Formula & Symmetry & Case & Method & Remark & Result & measured \\
\hline
InPd$_{2}$Pu$_{2}$ & P4/mbm & (100) face, 3.7 Å thick film & PBEsol+SOC & not the ground state & near-Fermi-level density of states (DOS, window half-width ≈ 0.2 eV) 3.401 states/eV per atom; maximum site-projected spin moment 5.049 μB; largest single-atom μ$_{orb}$ (magnitude) 2.777 μB & - \\
Cd$_{2}$OS & I$\bar{4}$2d & - & AM05 & - & calculated VBM–CBM gap 0.22 eV & - \\
Ba2CaF6 & Immm & - & DFT (PBEsol) & - & calculated VBM–CBM gap 6.68 eV & - \\
Ni$_{2}$CaSiAs & I4mm & - & PET-OMat-S (machine-learned potential) & - & shear modulus (VRH average) 50.61 GPa; Young's modulus E in the Hill approximation 129.5 GPa; elastic stiffness constant C$_{11}$ 180.3 GPa; elastic stiffness constant C$_{12}$ 39.99 GPa; elastic stiffness constant C$_{13}$ 68.94 GPa; elastic stiffness constant C$_{33}$ 165.1 GPa & - \\
Sc2NbB6 & P6/mmm & - & DFT (PBEsol) & - & near-Fermi-level density of states (DOS, window half-width ≈ 0.4 eV) 0.186 states/eV per atom & - \\
Rh$_{3}$Ru & I4/mmm & (100) face, 9.4 Å thick film & vdW-DF3-opt2 & - & E$_{vac}$ − E$_{F}$ 5.33 eV & - \\
HgSe & P4$_{2}$/mnm & silver atom occupying a mercury lattice site ($\mathrm{Ag_{Hg}}$), site fraction 1/16 & r2SCAN+D3(BJ)-ATM & - & calculated ε(lowest unoccupied) − ε(highest occupied) 0.000 eV & - \\
GeBi$_{2}$Te$_{4}$ & R$\bar{3}$m & indium atom occupying a bismuth lattice site ($\mathrm{In_{Bi}}$), site fraction 1/8 & DD-RSH-CAM & - & calculated maximum gap around the Fermi energy 0.718 eV; calculated ε(lowest unoccupied) − ε(highest occupied) 0.718 eV & undoped GeBi2Te4 (R-3m): band gap 0.2 eV \\
2H-Ag & - & (10$\bar{1}$1) face, 4.4 Å thick film & BEEF-vdW & - & E$_{vac}$ − E$_{F}$ 4.67 eV & Ag (fcc, Fm-3m): work function 4.3 eV \\
α-Si3N4 & P31c & Zn substituting for Si (site 1 of 2), 1 in 12 & SCAN & doubtful: it includes the strain energy of another functional's geometry & energy of substitution 6.63 eV & - \\
Ni$_{3}$CoFe & P3m1 & - & PET-OMat-S (machine-learned potential) & - & formation energy from the elements 0.00 eV per atom & - \\
Sn$_{4}$PdPt & P4/mmm & copper atom occupying a platinum lattice site ($\mathrm{Cu_{Pt}}$), site fraction 1/4 & DFT (PBEsol) & - & near-Fermi-level density of states (DOS, window half-width ≈ 0.4 eV) 0.380 states/eV per atom & - \\
ZnCd$_{2}$SeTe$_{2}$ & Cmc2$_{1}$ & (100) face, 6.6 Å thick film & DFT-LDA & - & E$_{vac}$ − E$_{CBM}$ 4.10 eV & - \\
PbAgAsS$_{3}$ & P2$_{1}$/c & iodine atom occupying a sulfur lattice site ($\mathrm{I_{S}}$) (3-fold site), site fraction 1/12 & SevenNet-l3i5 (machine-learned potential) & - & energy of substitution 0.21 eV & - \\
TiCoGe & Pnma & - & r2SCAN+rVV10 & - & V/N 13.5 Å3/atom & - \\
GaBN$_{2}$ & P3m1 & - & DFT (PBEsol) & - & mean electronic dielectric constant ε$_{∞}$ 5.460; directionally averaged long-wavelength refractive index 2.337; signed birefringence (n$_{ε}$ − n$_{ω}$) 0.085 & - \\
Ni$_{4}$NbTa$_{3}$ & I4mm & - & DFT (PBEsol) & - & calculated VBM–CBM gap 0.00 eV & - \\
RhTeBr & P3m1 & - & HSE06+D3(BJ) & - & electron band mass 0.82 m0 & - \\
Hf$_{2}$PSe$_{2}$ & R$\bar{3}$m & - & OFR2 & doubtful: it includes the strain energy of another functional's geometry & formation energy from the elements -1.41 eV per atom & - \\
Bi$_{8}$AuNi$_{3}$ & R$\bar{3}$ & - & MACE-MPA-0 (machine-learned potential) & - & shear modulus (VRH average) 20.10 GPa; Young's modulus E in the Hill approximation 54.39 GPa; elastic stiffness constant C$_{11}$ 90.15 GPa; elastic stiffness constant C$_{12}$ 47.36 GPa; elastic stiffness constant C$_{13}$ 49.80 GPa; elastic stiffness constant C$_{33}$ 80.00 GPa & - \\
GaRh$_{2}$V & P4/mmm & neutral vanadium-on-gallium antisite, cell size N$_{atoms}$ = 32 & r2SCAN+SOC & - & near-Fermi-level density of states (DOS, window half-width ≈ 0.4 eV) 0.674 states/eV per atom & - \\
NiBiF5 & C2/c & S substituting for F (site 1 of 3), 1 in 20 & DD-r2SCANH & not the ground state & calculated ε(lowest unoccupied) − ε(highest occupied) 3.697 eV; net spin magnetic moment per cell 9 μB; maximum site-projected spin moment 1.836 μB & - \\
Au$_{3}$PdCu$_{2}$Ca$_{6}$ & Cmmm & - & SCAN & doubtful: it includes the strain energy of another functional's geometry & formation energy from the elements -0.61 eV per atom & - \\
NiPdGe & P4/nmm & arsenic atom occupying a nickel lattice site ($\mathrm{As_{Ni}}$), site fraction 1/8 & PET-OMat-S (machine-learned potential) & - & energy of substitution 2.68 eV & - \\
Sr2In3GaS8 & P222 & - & vdW-DF3-opt1 & doubtful: it includes the strain energy of another functional's geometry & formation energy from the elements -1.16 eV per atom & - \\
Al$_{2}$ScN$_{3}$ & P3m1 & neutral missing scandium atom ($\mathrm{V_{Sc}}$) (site 2 of 2), pure-element reservoirs, 48-atom supercell & DFT-LDA & doubtful: it includes the strain energy of another functional's geometry & ΔE$_{f}$ 10.40 eV & - \\
Y5Si3 & P63/mcm & La substituting for Y (8-fold site), 1 in 20 & r2SCAN meta-GGA & - & unit-cell edge length a 8.482 angstrom; c-axis length 6.436 angstrom; ⟨d$_{NN}$⟩ (dopant site, 8-fold coordination) 3.166 angstrom; volumetric strain based on volume per atom 1.188 % & - \\
AlIn$_{6}$P$_{3}$As$_{4}$ & Cm & - & r2SCAN meta-GGA & - & near-Fermi-level density of states (DOS, window half-width ≈ 0.4 eV) 0.411 states/eV per atom & - \\
GdPtP & - & (11-20) film, about 10 Å thick, with Y for the outermost Gd & HSE06 hybrid DFT & doubtful & E$_{vac}$ − E$_{F}$ 4.12 eV & - \\
RhCr$_{5}$ & P4/mmm & (101) face, 10.8 Å thick film & DFT (PBEsol) & doubtful & surface formation energy 3.18 J m⁻² & - \\
Ga$_{2}$Zn$_{2}$MgBa & P$\bar{3}$m1 & (11$\bar{2}$0) face, 8.8 Å thick film & rev-vdW-DF2 & doubtful: it includes the strain energy of another functional's geometry & surface formation energy 0.77 J m⁻² & - \\
IrNaS$_{2}$ & P$\bar{3}$m1 & (11$\bar{2}$0) face, 7.3 Å thick film & HSE06 hybrid DFT & - & calculated VBM–CBM gap 1.25 eV & - \\